MgInAlTe₄ in I4̄, No. 82; HSE; total magnetic moment per atom 0.00 μB per atom
SrAl₂O₄ in C2, No. 5; HSE; calculated bandgap energy 5.90 eV; vs lab value: SrAl2O4 (P21): band gap = 6.5 eV
Y6BiSe4 in Cmcm; r²SCAN+rVV10; atomic volume 25.5 Å^3/atom
SrCaTi₂O₆ in Cmcm, No. 63; HSE; calculated smallest valence-to-conduction band separation at the same k-point 3.60 eV; calculated E_g^SOC 3.57 eV
CuHg₂InS₄ in I4̄, No. 82; r²SCAN; atomic volume 23.5 Å^3/atom
Ag₃NiO₆ in P2/m, No. 10; r²SCAN; total magnetic moment per atom 0.21 μB per atom
Cs₁₂Hg₁₁CdSb₁₂Se₃₆ in Cm, No. 8; HSEsol; atomic volume 31.8 Å^3/atom
TaIr in Pmma, (100) surface; BEEF-vdW, on RPBE's structures; energy of adsorption E_ad of hydrogen at the BEEF-vdW level -0.73 eV